Computed values

compound & space group & case & experiment & functional & remark & result \\
\hline
Ta₅Mo₃ & P4/mmm, #123 & V(Mo)[0] (site 1 of 2), 32-atom cell, Mo-rich growth conditions & - & r2SCAN & - & formation energy 3.1 eV \\
BaRhO₆I & P312, #149 & - & - & PBEsol & - & elastic Debye temperature 354.6 K \\
IrNiO₄ & P2/c, #13 & (001) surface, 10.0 Å thick layer & - & LDA & - & density of states within about 0.2 eV of the Fermi level 0.805 states/eV per atom; spin polarisation near the Fermi level -6.08 %; largest spin moment on one atom 0.445 μB \\
La₄Zn₂O & I4/mmm, #139 & (001) surface, 7.3 Å thick layer & - & HSE06 & doubtful: it includes the strain energy of another functional's geometry & surface energy 0.7 J/m² \\
Cu₄Si₂Te₃Se₃ & P1, #1 & - & - & HSE06 & - & formation energy -0.3 eV per atom \\
Mo₄S₃Se₃Te₂ & Cm, #8 & V(S)[0] (site 3 of 3), 24-atom supercell, referenced to the pure elements & - & rev-vdW-DF2 & doubtful: it relaxed to a cell whose proportions differ from the given one's by over 8% & formation energy 3.5 eV \\
ZnTe & - & - & band gap 2.28 eV (cubic, 300 K, direct) & HISS & - & calculated widest gap near the Fermi level 2.633 eV; calculated gap between filled and empty levels 2.633 eV \\
full-Heusler MnCo₂Sn & - & Li(Co), 12.5% Li-doped & - & PBEsol & - & density of states within about 0.4 eV of the Fermi level 0.480 states/eV per atom; spin polarisation near the Fermi level 27.35 %; net spin moment of the cell 19.19 μB; largest spin moment on one atom 3.185 μB \\
LaTeSe₂O & P4/nmm, #129 & (101) surface, 7.9 Å thick layer & - & PBEsol & - & surface energy 0.6 J/m² \\
WSSe & Pnma, #62 & 2D form, thickness 1 layer & - & r2SCAN & - & hole mass (harmonic mean over directions) 0.410 m_e \\
6R-TaSe₂ & R3m, #160 & Co(Ta) (site 2 of 2), 1 in every 8 substituted & - & r2SCAN & - & density of states within about 0.4 eV of the Fermi level 0.359 states/eV per atom \\
MgCdZn2O4 & I-4 & neutral Mg vacancy, 32-atom cell, from the pure elements & - & r2SCAN & - & formation energy 8.4 eV \\
Ga₆PSb₅ & P3m1, #156 & V(Ga)[0] (site 4 of 6), 36-atom supercell, referenced to the pure elements & - & PBEsol & doubtful & formation energy 1.7 eV \\
Ag₂CuPS₄ & I4̄, #82 & Si(P), 1 in every 4 substituted & - & PET-MAD-S 1.6 (machine-learned potential) & - & substitution energy -1.3 eV \\
Sc₄GeTe₃ & Cmmm, #65 & Br(Te) (site 2 of 2), 1 in every 12 substituted & - & PBEsol & - & substitution energy 0.3 eV \\
Fe₅Pt₃PdNi & P4mm, #99 & - & - & HSE06 & doubtful: it includes the strain energy of another functional's geometry & formation energy -0.4 eV per atom \\
Sr₂Au₃Sn₄Ge & P4̄m2, #115 & Auᵢ[0], supercell of 30 atoms & - & PBEsol & - & largest shift of a host atom 0.502 Å \\
ZnCN₂ & I4̄2d, #122 & Cd(Zn), 1 in every 12 substituted & undoped ZnCN2 (I-42d): band gap 4.32 eV (indirect gap) & DSH & - & calculated widest gap near the Fermi level 5.965 eV; calculated gap between filled and empty levels 5.965 eV \\
SnAs & P6₃/mmc, #194 & (101̄0) surface, 6.9 Å thick layer & - & PBEsol+D3(BJ) & doubtful: it includes the strain energy of another functional's geometry & surface energy 0.9 J/m² \\
AcZn₂VN₄ & I4̄2m, #121 & Vac(N)[0], 32-atom supercell, referenced to the pure elements & - & r2SCAN+rVV10 & - & formation energy 2.7 eV \\
Pt₂Al₃ & P3̄m1, #164 & Na(Al) (6-fold site), 1 in every 18 substituted & - & r2SCAN+D3(BJ) & - & density of states within about 0.4 eV of the Fermi level 0.197 states/eV per atom \\
Sn₂Se₃ & R3̄c, #167 & (101̄1) surface, 8.7 Å thick layer & - & r2SCAN & - & work function 5.3 eV \\
Ti5Si & R32 & (10-10) surface, 8.6 Å film & - & BEEF-vdW & - & work function 3.6 eV \\
In₄AlN₃P₂ & R3m, #160 & - & - & r2SCAN & - & lattice constant a 3.676 Å; lattice constant c 46.37 Å \\
WMo₃S₂Se₆ & Pmm2, #25 & Fe(Mo) (site 2 of 3), 1 in every 6 substituted & - & HISS & - & net spin moment of the cell 2 μB; largest spin moment on one atom 3.328 μB \\
In₂GaP₂As & Cm, #8 & (010) surface, 10.2 Å thick layer & - & HSE06 & - & electron affinity 3.9 eV \\
Ti₄GeN₂ & Cmcm, #63 & Zr(Ti) (14-fold site), 1 in every 24 substituted & - & r2SCAN & - & lattice constant a 3.195 Å; lattice constant b 10.21 Å; lattice constant c 10.69 Å; mean distance from the doped site to its 2 nearest neighbours 2.185 Å; change in volume per atom 1.205 % \\
IrNi3B2 & C2/m & (001) surface, 12.0 Å film & - & r2SCAN & - & work function 4.6 eV \\
PbSn₄SeTe₄ & I4/mmm, #139 & - & - & PBEsol & - & lowest optical phonon at the zone centre (negative if imaginary) 14.92 cm⁻¹ \\
FrLiMgTe2 & I-4m2 & (100) surface, 11.5 Å film & - & HISS & doubtful: the cells may differ in a second way, such as a distortion that only some of them made, so their differences needn't come from the stated change & ionization energy 5.1 eV \\
GaB₄P₅ & Imm2, #44 & Al(B) (site 1 of 2), 1 in every 12 substituted & - & r2SCAN & - & substitution energy 0.4 eV \\
VWGe₄ & P4/mmm, #123 & (110) surface, 6.9 Å thick layer & - & HSE06 & - & density of states within about 0.2 eV of the Fermi level 0.360 states/eV per atom; spin polarisation near the Fermi level 7.99 %; largest spin moment on one atom 2.603 μB \\